Simulation summary

DFT-PBEsol predicts that bismuth arsenide (R3m, rhombohedral) has a lowest optical phonon at the zone centre (negative if imaginary) of 95.11 cm⁻¹.

DFT (LDA) predicts that scheelite-type KTcO4 (I41/a) (at 6 GPa) has a calculated smallest direct gap of 3.142 eV.

DFT (r2SCAN) gives CuZr (Pm-3m) (+1% biaxial strain in the (111) plane) a calculated band gap of 0.00 eV.

hybrid DFT (HSE06) gives alpha-SnS (Pnma) (+1% uniaxial strain along [001], other dimensions held) a calculated smallest direct gap of 1.464 eV. Measurements on unstrained SnS (alpha-SnS, orthorhombic Pnma) find a smallest direct gap of 1.3 eV (single crystal, 300 K, spectroscopic ellipsometry).

DFT-PBEsol predicts that CoAl3 intermetallic (P-6m2, hexagonal) has a density of states within about 0.2 eV of the Fermi level of 0.598 states/eV per atom, a mean Fermi velocity of 3.979 10⁵ m/s, a spin polarisation near the Fermi level of -12.44 % and a largest spin moment on one atom of 0.455 μB.

DFT-PBEsol gives β-titanium a volume of 16.5 Å³/atom. When it is measured, the volume is 17.68 Å³/atom (298 K, diffraction).

DFT (r2SCAN) predicts that sodium manganese nickel fluoride (NaMnNiF6) (C2/c, monoclinic) has a largest spin moment on one atom of 3.830 μB.

r²SCAN+D3(BJ) gives bismuth trioxide (Fd-3m, cubic) a bulk modulus of 41 GPa. In the lab, Bi2O3 (alpha, monoclinic, P21/c) shows a bulk modulus of 85.4 GPa (powder, 300 K, high-pressure synchrotron XRD).

DFT-PBEsol predicts that copper scandium aluminum oxide (Cu2ScAlO4) (P-3m1, trigonal) has a lowest optical phonon at the zone centre (negative if imaginary) of 57.05 cm⁻¹ and a mean electronic relative permittivity of 5.899.

DFT-PBE gives Co2Al3Sn intermetallic (Fd-3m, cubic) a volume of 15.0 Å³/atom.

DFT-PBEsol predicts that TaSbSe5 (I4mm) has an energy of formation of 0.10 eV/atom.

DFT-PBEsol gives chalcopyrite magnesium silicon arsenide a bulk modulus of 62 GPa.

GLLB-SC gives AlB2N3 (Cmc2_1, orthorhombic) a mean electron mass of 0.88 m_e.

DFT-PBE predicts that GeBiSbSe4 (I-4m2) (remark: without LO-TO splitting) has a top optical phonon of 132 cm-1.

DFT-PBE gives silver gold sulfide (AgAuS) (Fddd, orthorhombic) (-1.2% biaxial strain in the (001) plane) a calculated smallest direct gap of 1.290 eV.

DFT (LDA) gives Mg2SnSiN4 (I-4) (-1.6% uniaxial strain along [001]) a hole mass (harmonic mean over directions) of 1.029 m_e, an energy relative to the unstrained cell of 0.874 meV/atom and a uniaxial stress, positive in tension of -1.386 GPa.

DFT-PBE gives Ga3AsSb2 (P3m1) a volume of 28.0 Å³/atom.

DFT (LDA) predicts that Sm2YCdZn4 intermetallic (R-3m, rhombohedral) (-3% uniaxial strain along [0001]) has a net moment of 1.49 μB/atom.

SevenNet-l3i5 (machine-learned potential) gives yttrium gallium oxide (YGaO3) (C2/m, monoclinic) (remark: without LO-TO splitting) a top optical phonon of 674 cm-1.

DFT-PBE gives cubic SrHfO3 (Pm-3m) a density of 7.361 g/cm³, a mean distance to the nearest neighbour of 2.240 Å, a lattice constant a of 4.138 Å and a mean distance from the Hf site to its 6 nearest neighbours of 2.069 Å. Experimentally, SrHfO3 (Pm-3m) has a = 4.08 Å (E2_1 (perovskite type), listed as cubic, diffraction). Experimentally, SrHfO3 (perovskite) has a density of 7.74 g/cm³ (from unit-cell volume).

DFT-PBE gives CNNbW (P3m1, trigonal) (+2.4% biaxial strain in the (0001) plane, other dimensions held) a mean distance to the nearest neighbour of 2.222 Å, a shortest distance from N to its first shell of neighbours of 2.186 Å and a longest distance from N to its first shell of neighbours of 2.371 Å.

PBE+D3(BJ) gives BaAu2 intermetallic (P6/mmm, hexagonal) an energy of formation of -0.68 eV/atom.

DFT (r2SCAN) predicts that HfTiPt2S8 (C2/m) has a volume of 20.5 Å³/atom.

PBE+D3(BJ) gives aurivilliusite (Hg2IO) (+1.6% uniaxial strain along [100]) an energy relative to the unstrained cell of 1.159 meV/atom and a uniaxial stress, positive in tension of 0.932 GPa.

DFT-PBE gives La2Ni9Al intermetallic (Cmmm, orthorhombic) an energy of formation of -0.38 eV/atom. Measurements on LaNi4.5Al0.5 (alloy, P6/mmm) find a formation enthalpy of -191.8 kJ/mol, or -0.3313 eV/atom (298.15 K, solution calorimetry in HCl).

DFT-PBE gives cubic perovskite barium ruthenium trioxide (Pm-3m, cubic) (remark: doubtful) a largest spin moment on one atom of 1.478 μB.

DFT-PBE gives TaNb4P5 (P-6m2) (-2% biaxial strain in the (0001) plane) a volume of 15.6 Å³/atom.

PET-OMAD-S+D3(BJ) (machine-learned potential) predicts that In2TeSe (R3m) has a bulk modulus of 33 GPa.

MACE-MPA-0 (machine-learned potential) gives O3-type sodium thiochromite (R-3m, rhombohedral) (-3% biaxial strain in the (0001) plane, other dimensions held) (remark: without LO-TO splitting) a top optical phonon of 318 cm-1.

rev-vdW-DF2 predicts that cadmium aluminum gallium sulfide (CdAlGaS4) (I-4, tetragonal) (-1% biaxial strain in the (110) plane) has a mean electron mass of 0.23 m_e.

MACE-MPA-0+D3(BJ) (machine-learned potential) predicts that cadmium tin oxide (CdSn5O6) (Cm, monoclinic) (remark: without LO-TO splitting) has a top optical phonon of 455 cm-1.

DFT-PBE predicts that lithium antimonide (Li5Sb) (R32, rhombohedral) (+1.6% biaxial strain in the (0001) plane) has a lattice constant a of 5.198 Å, a lattice constant c of 14.53 Å, a density of 2.293 g/cm³, a mean distance to the nearest neighbour of 2.891 Å, a shortest distance from Li to its first shell of neighbours of 2.879 Å and a longest distance from Li to its first shell of neighbours of 3.181 Å.